Computed values

Compound  Symmetry  System  Method  Remark  Result  experiment
La₂MgSn₉  P4/mmm, No. 123  Mg_Sn[0] (site 2 of 4), 24-atom simulation cell  DFT-r2SCAN  -  near-Fermi-level density of states (DOS, window half-width ≈ 0.4 eV) 0.488 states/eV per atom  -
Ni₃V  Pmmn, No. 59  -  PET-OMat-S (machine-learned potential)  -  atomic volume 11.2 Å³ per atom  Ni3V (I4/mmm): volume = 11.14 Å³/atom (diffraction)
HgZn2S3  P21  (110) surface, 11.4 Å film  r2SCAN+D3(BJ)  -  electron affinity χ 4.18 eV  -
Zr3Se2Te4  P-3m1  -  r2SCAN+D3(BJ)  -  lattice parameter along the a axis 3.906 Å; cell parameter along the c axis 19.70 Å  -
GaMn₂W  Fm3̄m, No. 225  (110) facet, thickness t = 6.2 Å  DFT-HSE06  doubtful  electron work function 4.81 eV  -
BaIrO₆Sb  P312, No. 149  (112̄0) facet, thickness t = 5.3 Å  GAM  -  E_vac − E_VBM 5.39 eV  -
CsMgTlCl6  P312  S substituting for Cl, 1 in 18  r2SCAN+D3(BJ)-ATM  -  substitution energy 2.61 eV  -
GaIn₃S₂Se₂  P3m1, No. 156  V_In[0] (site 5 of 6), supercell size: 48 atoms, reference: pure elements  rVV10  -  E_form 2.88 eV  -
Ge₆SiSn  Amm2, No. 38  Ge_Si[0], supercell size: 32 atoms, reference: pure elements  DFT-r2SCAN  -  E_form -0.08 eV  -
N₂OTaY  Pmc2₁, No. 26  (010) facet, thickness t = 10.9 Å  DFT-PBEsol  -  calculated band gap 1.96 eV  bulk N2OTaY (alloy, Pnma): band gap = 2.1 eV (diffuse reflectance)
Co₃Fe₂Pd₃  P3m1, No. 156  (112̄0) facet, thickness t = 6.6 Å  DFT-PBEsol  -  electron work function 4.58 eV  -
N₁₀TaV₅  Cm, No. 8  -  DFT-PBEsol  -  atomic volume 10.8 Å³ per atom  -
As₂Cu₂U  P3̄m1, No. 164  (112̄0) facet, thickness t = 6.0 Å  PBEsol+SOC  -  specific surface energy 1.22 J m-2  -
Hg₃Se₄Te₂Zn₃  Cm, No. 8  -  MACE-MPA-0 (machine-learned potential)  -  highest Γ-point phonon frequency of the simulation cell 195.3 1/cm; energy of mixing ΔE_mix (reference states: Hg₃Se₂Te and Zn₃Se₂Te, both in space group P31m) 18.02 meV/atom  -
Ba₄O₃S  Cmce, No. 64  -  DFT-HSE06  -  average nearest-neighbor distance around S (CN = 6) 3.026 Å  -
Al₂MoTi₃  P3̄m1, No. 164  -  v2-sregTM  -  near-Fermi-level density of states (DOS, window half-width ≈ 0.2 eV) 0.430 states/eV per atom  -
Cd₂Mg₂STe₃  C2, No. 5  -  GW (G0W0@r2SCAN)  -  calculated largest energy gap near the Fermi level 2.455 eV; calculated HOMO-LUMO gap 2.455 eV  -
CaZn₅Zr₄  P4/mmm, No. 123  (110) facet, thickness t = 4.7 Å  DFT-HSE06  doubtful: it includes the strain energy of another functional's geometry  specific surface energy 1.52 J m-2  -
Co2Pt2Cu5  Imm2  -  vdW-DF-C09  doubtful: it includes the strain energy of another functional's geometry  formation energy per atom 0.02 eV per atom  -
AsLaP  P2₁/c, No. 14  Ge_As, 25% Ge doping  r2SCAN+SOC  -  calculated HOMO-LUMO gap 0.000 eV  -
Hf₂PtS₃Se₃  Cm, No. 8  two-dimensional structure, 1 ML  MS1  -  electron affinity χ 4.66 eV  -
B₂Co₂Pr  I4/mmm, No. 139  (101) facet, thickness t = 13.2 Å  DFT-PBEsol  -  electron work function 4.75 eV  -
BiSb₄Sn₅  Fmmm, No. 69  Si_Sn (next to 1 Bi and 5 Sb), sublattice concentration 1/15  DFT-PBEsol  -  near-Fermi-level density of states (DOS, window half-width ≈ 0.4 eV) 0.502 states/eV per atom  -
BiBrMgS₂  C2/m, No. 12  (100) facet, thickness t = 12.6 Å  HISS  -  E_vac − E_VBM 6.11 eV  -
Al₂As₅BIn₂  R3m, No. 160  (112̄0) facet, thickness t = 6.0 Å  HISS  -  E_vac − E_VBM 5.21 eV  -
O₄STe  Cc, No. 9  N_O (site 2 of 4), sublattice concentration 1/16  M05  -  calculated largest energy gap near the Fermi level 2.672 eV; calculated HOMO-LUMO gap 2.672 eV; net magnetic moment of the simulation cell (spin only) 1 μB; highest spin magnetic moment among all atomic sites 0.211 μB  -
wurtzite InN  P63mc  Fe substituting for In, 1 in 18  DFT-PBEsol  -  net magnetic moment of the simulation cell (spin only) 4.927 μB; highest spin magnetic moment among all atomic sites 3.646 μB  -
CdS₂TeZn₂  P3m1, No. 156  Liᵢ[0], supercell size: 24 atoms, reference: pure elements  DFT-r2SCAN  -  E_form 0.28 eV  -
AgRh₂Zr₂  P4/mbm, No. 127  Hf_Zr, sublattice concentration 1/12  SG4  doubtful: it includes the strain energy of another functional's geometry  substitution energy -0.11 eV  -
CoGaRuV  F4̄3m, No. 216  (110) facet, thickness t = 8.2 Å  DFT-r2SCAN  doubtful  ⟨dNN⟩ 2.433 Å; height difference between the highest and lowest nuclei in the film 6.671 Å; closest atom–atom distance 2.340 Å  -
AsCs₂Li₄Sb  Pmm2, No. 25  Pb_Li (next to 1 As, 3 Li and 2 Sb), sublattice concentration 1/16  DFT-r2SCAN  doubtful  net magnetic moment of the simulation cell (spin only) 0.497 μB; highest spin magnetic moment among all atomic sites 0.087 μB  -
Ag₂InMg₈  Imm2, No. 44  Cd_In, sublattice concentration 1/4  DFT-r2SCAN  -  substitution energy 0.10 eV  -